First-principles data

Mg5S3SeTe [Imm2] / HSE06 / calculated direct band gap 2.831 eV
CuHf₂As₃ [P4̄m2], lattice parameters set to CuHf₂Sb₃ values / HSE06 (remark: without LO-TO splitting) / highest phonon wavenumber at q = 0 (without LO–TO splitting) 153 cm-1
AgCr₄NiS₈ [F4̄3m] / PBEsol (remark: doubtful; without LO-TO splitting) / highest phonon wavenumber at q = 0 (without LO–TO splitting) 410 cm-1
BaLa [P-3m1] / LDA (remark: doubtful) / mean carrier speed at the Fermi energy 2.308 10⁵ m/s
beta-Sn / optB86b-vdW / cell volume per atom 27.7 A^3/atom; vs experiment: volume = 27.05 Å³/atom (diffraction)
MgGe₄O₉ [C2] / r2SCAN / wavenumber of the lowest-lying optical phonon at the Brillouin zone centre (negative if imaginary) -81.43 cm-1 / orientationally averaged electronic relative permittivity εr,∞ 3.309 / n_avg (long-wavelength limit, mean over directions) 1.819
KMg₂Cd₂P₃ [R3̄m] / MACE-MPA-0 (machine-learned potential) / wavenumber of the lowest-lying optical phonon at the Brillouin zone centre (negative if imaginary) 49.23 cm-1
CaIrCoSi₂ [I4̄m2] / PBEsol / electronic density of states near the Fermi level (within about 0.2 eV) 0.342 states/eV per atom / polycrystalline shear modulus in the Voigt-Reuss-Hill approximation 88.51 GPa / Young's modulus (Voigt–Reuss–Hill average) 218.9 GPa / elastic stiffness constant C11 257.8 GPa / elastic stiffness constant C12 101.6 GPa / elastic stiffness constant C13 78.98 GPa